Calculated properties

- AlGaNa₂O₄ (C2/m, no. 12): PBEsol bulk modulus K 134 GPa
- HgBe₃S₂Te₂ (R3m, no. 160): MACE-MPA-0 (machine-learned potential) bulk modulus K 55 GPa
- ThRu2 (Fd-3m): MACE-MPA-0 (machine-learned potential) bulk modulus K 177 GPa
- skutterudite FeSb₃: SevenNet-0 (machine-learned potential) bulk modulus K 79 GPa [experimental value: bulk modulus 86 GPa (skutterudite (CoAs3 type), powder, high-pressure XRD)]